Computed values

compound & space group & system & functional & remark & atomic volume [A^3/atom] & measured \\
\hline
V3Al & Pm-3n & - & PBEsol & - & 13.4 & - \\
RbNaLi$_2$Cl$_6$ & #123 & under 4.5 GPa pressure & PBEsol & - & 19.6 & - \\
Mo$_2$S$_3$Te & #156 & uniaxial strain ε = -0.75% along [0001] & PBE+D3(BJ) & - & 18.6 & - \\
Ir4CoCu4Al7 & Cmm2 & - & r2SCAN & doubtful & 13.2 & - \\
LuNbN2F2 & P-4m2 & - & PBE & - & 12.1 & - \\
zinc-blende indium arsenide & - & under biaxial strain of -0.8% in the (001) plane & r²SCAN+D3(BJ) & - & 27.9 & unstrained InAs (F-43m): volume = 27.79 Å³/atom (diffraction) \\
In$_2$GaAlN$_4$ & #7 & under biaxial strain of +1.6% in the (001) plane & GFN1-xTB (tight binding) & - & 15.0 & - \\
Mn$_3$Fe$_9$Co$_4$ & #47 & uniaxial strain ε = +1.5% along [001] & PBE & - & 11.4 & - \\
ZrTa2C3 & P-3m1 & +2.4% biaxial strain in the (0001) plane & PET-OMat-S (machine-learned potential) & - & 12.1 & - \\
Mg$_3$ZnO$_4$ & #221 & uniaxial strain ε = +1.2% along [111] & RPBE & - & 10.2 & - \\
InPbSi & #194 & - & r2SCAN & - & 24.6 & - \\
ilmenite-type zinc metastannate & - & under biaxial strain of -0.5% in the (10$\bar{1}$0) plane & SevenNet-l3i5+D3(BJ) (machine-learned potential) & - & 11.6 & - \\
cubic barium titanate & #221 & under biaxial strain of +0.8% in the (001) plane & rigid-ion Morse (force field) & - & 12.9 & unstrained BaTiO3 (Pm-3m): volume = 12.89 Å³/atom (diffraction) \\
Ga$_2$SiO$_5$ & #62 & under biaxial strain of -3% in the (010) plane & GFN1-xTB (tight binding) & - & 11.7 & - \\
AuGa$_3$ & #38 & - & PET-OMat-S (machine-learned potential) & - & 18.9 & - \\
Al4PNS3 & P-6m2 & - & PET-OMAD-S (machine-learned potential) & - & 16.7 & - \\
GeSi$_2$O$_6$ & #5 & under biaxial strain of +1% in the (010) plane & rigid-ion Morse (force field) & - & 14.0 & - \\
Zr$_3$N$_2$ & #160 & - & r²SCAN+rVV10 & - & 14.5 & - \\
delafossite AgTaN$_2$ & - & - & r2SCAN & - & 13.5 & - \\
Sr$_3$HfZr$_2$O$_9$ & #123 & uniaxial strain ε = +2% along [001] & PBEsol & - & 14.2 & - \\
WCoSi & #38 & uniaxial strain ε = -1.6% along [010] & PBE & - & 12.3 & - \\
ScCu2InO4 & C2/m & +3.6% biaxial strain in the (100) plane & PBE+U & - & 14.6 & - \\
Si$_7$C$_9$ & #25 & under 0.5 GPa pressure & r²SCAN+rVV10 & - & 13.1 & - \\
MnTe & P63/mmc & at 0.5 GPa & PBEsol & - & 21.2 & MnTe (P63/mmc) at ambient pressure: volume = 25.25 Å³/atom (diffraction) \\
KScNb2O6 & P4/mmm & - & r2SCAN & - & 12.6 & - \\
Cd4SeTe3 & P3m1 & -2% biaxial strain in the (0001) plane & bond-order (force field) & - & 31.5 & - \\
LiPd & #187 & under biaxial strain of -1.5% in the (10$\bar{1}$0) plane & PBE & - & 13.9 & unstrained LiPd (P-6m2): volume = 13.76 Å³/atom (diffraction) \\
Co$_2$NiSi$_6$ & #139 & uniaxial strain ε = +2% along [100] & r2SCAN & - & 12.7 & - \\
monoclinic cesium hydrogen sulfate & - & - & PBEsol & - & 16.2 & volume = 16.35 Å³/atom (diffraction) \\
Pb7S4Se3 & R-3m & R-3m order with 29% unlike pairs & AM05 & - & 27.0 & - \\
Mg$_4$Sn$_2$SiGeN$_8$ & #1 & - & SevenNet-l3i5 (machine-learned potential) & - & 12.9 & - \\
Ta2V3Si & P63/mmc & - & PBE & - & 14.8 & - \\